Calculated properties

Mn₂Fe₃Co₂, thin (110)-oriented layer, around 11 Å in thickness, indices relative to the ordered structure's axes, outermost Co exchanged for Pt
functional: WC
calculated bandgap: 0.0 eV

TiMoSiC3 in P3m1
functional: r2SCAN
mean density of states in a window of roughly ±0.4 eV centred on E_F: 0.229 states/eV per atom

Cu2O in Pn-3m, (311) surface, 7.6 Å film
functional: PBEsol
E_vac − E_F: 5.4 eV
lab value: Cu2O (Pn-3m): work function = 4.9 eV (photoemission spectroscopy)

ScTi₂Ga₄ in I4/mmm, neutral gallium vacancy, 28-site supercell
functional: PBEsol
mean density of states in a window of roughly ±0.4 eV centred on E_F: 0.844 states/eV per atom

Nb₅SnGe₂ in Fmmm, neutral niobium-on-tin antisite, 32-atom simulation cell, with respect to the elemental phases
functional: PET-OMAD-S (machine-learned potential)
formation energy: 1.8 eV

Sc₂Pd₅Al in Pbam, cobalt incorporated on the palladium sublattice (next to 2 Al, 7 Pd and 4 Sc), substituted fraction x = 1/20
functional: PBEsol
ΔE_sub: 0.9 eV

Y₂ScIn₃Se₆(0 1 0) slab in C2/m, d_slab = 12.0 Å
functional: PBEsol
specific surface energy: 0.7 J/m^2

K₂CaSnO₄ in P2/m, neutral calcium-on-tin antisite, 32-atom simulation cell, with respect to the elemental phases
functional: r2SCAN+D3(BJ)
formation energy: 1.4 eV

Nb₃MoAl₂C₂(11-20) slab in P3m1, d_slab = 7.7 Å
functional: PBEsol
specific surface energy: 2.9 J/m^2

La₂AgSi in P2₁/m, neutral lanthanum-on-silver antisite, 32-atom simulation cell, with respect to the elemental phases
functional: r2SCAN+SOC
remark: doubtful: it includes the strain energy of another functional's geometry
formation energy: 0.7 eV

YCo₂Ga₂(1 0 0) slab in I4/mmm, d_slab = 6.0 Å
functional: HSEsol
remark: doubtful: it includes the strain energy of another functional's geometry
specific surface energy: 2.2 J/m^2

TiSnGe₂O₈ in Immm
functional: LDA
remark: doubtful: it includes the strain energy of another functional's geometry
E_f: -2.4 eV per atom

Cu₄TeSe₅ in Pmmn, neutral tellurium vacancy, 40-site supercell
functional: r2SCAN
average outward displacement of the defect's nearest neighbors: 0.135 Å
largest displacement of a host atom: 0.654 Å

In₂Si₂TeS₅, ultrathin sheet
functional: HSEsol
remark: doubtful: it includes the strain energy of another functional's geometry
E_mix (reference: InSiTe₃ and InSiS₃ sheets of the same type): 14.46 meV/atom

Ag₂TeS₂Se(0 1 0) slab in Cmc2₁, d_slab = 8.4 Å
functional: LDA
remark: doubtful: it includes the strain energy of another functional's geometry
specific surface energy: 0.1 J/m^2

FeCo₂F₆ in P-31m
functional: r2SCAN
remark: doubtful: the cells may differ in a second way, such as a distortion that only some of them made, so their differences needn't come from the stated change
mean density of states in a window of roughly ±0.4 eV centred on E_F: 0.590 states/eV per atom
spin polarization P close to the Fermi level: 6.66 %

β-MgMoO4 in C2/m, P substituting for O (site 1 of 5), 1 in 32
functional: r2SCAN
cell spin magnetic moment: 1 μB
maximum spin magnetic moment on a single atom: 0.403 μB

WTlOBr4 in C2/m, neutral Br vacancy (site 1 of 2), 28-atom cell, from the pure elements
functional: BEEF-vdW
remark: doubtful: it includes the strain energy of another functional's geometry
formation energy: 2.1 eV

Pt2Ni5 in C2/m, (100) surface, 4.0 Å film
functional: HSE06
remark: doubtful: it includes the strain energy of another functional's geometry
specific surface energy: 1.8 J/m^2

SrP2 in P21/c
functional: HSE06
calculated bandgap: 1.3 eV
lab value: band gap = 1.3 eV (UV-vis spectroscopy)

Pb₂SSe in P4mm, chlorine incorporated on the sulfur sublattice, substituted fraction x = 1/8
functional: r2SCAN
calculated largest spacing between adjacent energy levels near the Fermi level: 0.221 eV
calculated HOMO-LUMO energy gap ΔE_HL: 0.000 eV
lab value: undoped PbS0.5Se0.5 (alloy, Fm-3m): band gap = 0.33 eV (300 K)

ScTe₂ in C2/m, titanium incorporated on the scandium sublattice, substituted fraction x = 1/10
functional: r2SCAN+SOC
mean density of states in a window of roughly ±0.4 eV centred on E_F: 0.275 states/eV per atom

HfTa₄Ir₅(1 1 0) slab in P4/mmm, d_slab = 8.1 Å
functional: HSE06
E_vac − E_F: 4.5 eV

ScInBiO2 in I4mm
functional: r2SCAN
calculated bandgap: 0.0 eV

Pd₂Cu₂Sn in C2/m
functional: PBEsol
atomic volume: 14 A^3/atom

Y₃Ru₂Zn in P4/mmm
functional: PET-OMat-S (machine-learned potential)
isotropic shear modulus μ (Hill approximation): 31.42 GPa
Young's modulus (Voigt–Reuss–Hill average): 83.59 GPa
C11: 148.5 GPa
C12: 65.82 GPa
C13: 50.14 GPa
C33: 117.3 GPa

Y2Ni6B in Fm-3m, (111) surface, 8.9 Å film
functional: r2SCAN+rVV10
specific surface energy: 1.6 J/m^2

Co₅Pt₄, thin (110)-oriented layer, slab thickness ca. 11 Å, Miller indices {100} in the underlying cubic lattice, Fe substitution at the outermost Co positions
functional: r2SCAN
E_vac − E_F: 5.0 eV

Ca₃Mg₄La in P4/mmm, neutral lanthanum-on-magnesium antisite (next to 4 Ca and 4 La), 32-atom simulation cell, with respect to the elemental phases
functional: r2SCAN
formation energy: 0.3 eV

ScHfZnIn(1 1 0) slab in P4mm, d_slab = 8.9 Å
functional: r2SCAN
mean density of states in a window of roughly ±0.2 eV centred on E_F: 0.887 states/eV per atom

SrAu₂SiSe₄(1 0 0) slab in I222, d_slab = 16.4 Å
functional: PBEsol+D3
CBM depth below vacuum: 3.9 eV

Lu₆IrTe₂ in P-62m
functional: LDA
remark: doubtful: it includes the strain energy of another functional's geometry
E_f: -0.8 eV per atom